Computed values

Compound & Symmetry & System & Functional & Volume [Å³/atom] & experimental value \\
\hline
PbSnO₃ & R3̄ & under 3 GPa pressure & GGA-PBEsol & 15.3 & PbSnO3 (Fd-3m) at ambient pressure: volume = 15.39 Å³/atom (diffraction) \\
Au₃Ag₄ & Immm & - & HSE06 hybrid DFT & 17.6 & - \\
Mg₄TeSe₃ & Pm3̄m & - & GGA-PBEsol & 21.7 & - \\
MgCd₂S₃ & P3m1 & - & DFT-LDA & 23.2 & - \\